Calculated properties

| crystal | space group | lab value | functional | remark | calculated E_gap [eV] |
|---|---|---|---|---|---|
| MgNiP | P4/nmm | - | DFT-r2SCAN | - | 0.00 |
| Eu₂MgNbO₆ | P2₁/c | - | DFT-HSE06 | - | 0.00 |
| Tl2PaU2S6 | C2/m | - | r2SCAN+rVV10 | - | 0.38 |
| Ca2CoIrN2 | Pmmm | - | DFT-HSE06 | - | 0.00 |
| CaLa₂Ni₂Pt₇ | R-3m | - | DFT-r2SCAN | - | 0.00 |
| MnSe₃Y | Pnma | - | DFT-r2SCAN | - | 0.00 |
| calcium difluoride (CaF₂) | P-62m | CaF2 (Fm-3m): band gap 12.0 eV | DFT-HSE06 | - | 9.37 |
| KSm(SO₄)₂·H₂O | P2₁/c | - | DFT-HSE06 | 4f levels left out | 7.53 |
| Tl3PaBr7 | Cm | - | DFT-HSE06 | - | 3.10 |
| AuNb4Te8 | R-3m | - | DFT-HSE06 | - | 0.00 |
| SrHg2O2Cl2 | P21/c | - | DFT-HSE06 | - | 3.08 |
| Fe₂Mo₄Si₅ | Ibam | - | DFT-HSE06 | - | 0.00 |
| H₂La₂SeTe | P-3m1 | - | DFT-HSE06 | - | 2.64 |
| C₁₂H₁₃ClN₂OS | P-1 | - | r2SCAN+rVV10 | - | 3.32 |
| CuHgSe₂Tl | P2/c | - | r2SCAN+rVV10 | - | 0.07 |
| Pr2Zr2O7 | Fd-3m | - | GW (G₀W₀@r2SCAN) | 4f levels left out | 5.75 |